We ran AM05 on the lanthanum palladium silicide LaPdSi [P-6m2, No. 187] (-1.2% uniaxial strain along [1-100]) and found that its density of states within about 0.2 eV of the Fermi level is 0.781 states/eV per atom, its mean Fermi velocity is 3.675 10⁵ m/s, its energy relative to the unstrained cell is 0.761 meV/atom and its uniaxial stress, positive in tension is -0.951 GPa. When the Zr-Sn compound ZrSn [Cmcm, No. 63] is calculated with WC, the density of states within about 0.2 eV of the Fermi level is 0.530 states/eV per atom. When the strontium ruthenium nickel oxide SrRuNiO6 [P312, No. 149] is calculated with HSE06 hybrid DFT (remark: doubtful: the run may have ended in a false, metastable or unconverged electronic or spin state), the density of states within about 0.2 eV of the Fermi level is 0.260 states/eV per atom. When the Ag-Sc-Au compound AgSc2Au [Fm-3m, No. 225] (on the lattice of MgSc2Au) is calculated with r²SCAN+SOC, the density of states within about 0.2 eV of the Fermi level is 0.695 states/eV per atom and the mean Fermi velocity is 4.153 10⁵ m/s. When CHf2N2Zr [P3m1, No. 156] (+3% uniaxial strain along [11-20]) is calculated with r²SCAN+SOC, the density of states within about 0.2 eV of the Fermi level is 0.260 states/eV per atom, the energy relative to the unstrained cell is 13.85 meV/atom and the uniaxial stress, positive in tension is 12.04 GPa. When the Y-Pd-Ag compound YPd4Ag [F-43m, No. 216] is calculated with optB86b-vdW, the density of states within about 0.2 eV of the Fermi level is 0.790 states/eV per atom. When In5N4P [R3m, No. 160] (at 20 GPa) is calculated with r²SCAN+SOC, the density of states within about 0.2 eV of the Fermi level is 0.058 states/eV per atom. When the Pd-Cu compound PdCu4 [I4/m, No. 87] is calculated with r2SCAN meta-GGA, the density of states within about 0.2 eV of the Fermi level is 0.305 states/eV per atom. We ran DFT-LDA on FeS [P4/nmm] (+1% uniaxial strain along [100]) and found that its density of states within about 0.2 eV of the Fermi level is 0.533 states/eV per atom, its mean Fermi velocity is 3.070 10⁵ m/s, its energy relative to the unstrained cell is 0.370 meV/atom and its uniaxial stress, positive in tension is 0.840 GPa. We ran r2SCAN meta-GGA on the Ca-Ir-Rh compound CaIrRh [Imma, No. 74] and found that its density of states within about 0.2 eV of the Fermi level is 0.852 states/eV per atom, its Drude plasma energy (mean over directions) is 4.270 eV and its resistivity times mean free path, ρλ (mean over directions) is 12.59 10⁻¹⁶ Ω m². We ran r2SCAN meta-GGA on the calcium rhodium phosphide CaRhP [P63/mmc, No. 194] and found that its density of states within about 0.2 eV of the Fermi level is 0.630 states/eV per atom. We ran r2SCAN meta-GGA on cubic perovskite CaFeO3 [Pm-3m] and found that its density of states within about 0.2 eV of the Fermi level is 0.180 states/eV per atom, its spin polarisation near the Fermi level is -15.69 % and its largest spin moment on one atom is 3.076 μB. Measurements on CaFeO3 (Pnma) find an ordered moment of 3.5 μB (for Fe, the larger of two Fe moments, in a spiral model, at 15 K, by neutron diffraction, on a powder).